compound; space group; system; measured; theory; remark; result
Bi₃SbTe₆; Pm; uniaxial strain ∥ [100]: +2.4%; -; PET-MAD-S 1.6+D3(BJ) (machine-learned potential); -; mean atomic volume 34.8 Å³ per atom
rhombohedral GeSe; R3m; -; GeSe (Pnma): band gap 1.08 eV (powder, optical reflectance); GW (G0W0@PBE); doubtful: the step to a band edge, which was taken from another method's bands, may not hold here; computed band gap 0.22 eV
ZnHg₂PbTe₄; Pmm2; +0.5% (001) biaxial strain; -; DFT-HSE06; -; computed Eg^dir 1.244 eV
MnPr₂N₂Cl₂; I4/mmm; -; -; MACE-MPA-0 (machine-learned potential); without LO-TO splitting; highest-frequency Γ mode without LO–TO splitting 563 cm⁻¹
PtRuMn₆N₂; P4/mmm; -1% (110) biaxial strain; -; DFT-PBE; doubtful; mean atomic volume 11.6 Å³ per atom
Ni₂CoSi₆; Immm; -0.5% (001) biaxial strain; -; GFN1-xTB (tight binding); -; "energy difference ΔE with respect to the unstrained lattice 0.264 meV per atom; direction-averaged in-plane stress σip (positive for tension) -0.793 GPa"
ReWSe₄; -; freestanding sheet; -; DFT-PBEsol; -; WF 4.26 eV
V3Rh; Pm-3n; -; band gap 0 eV (A15, a metal, no gap); DFT-PBE; -; computed band gap 0.00 eV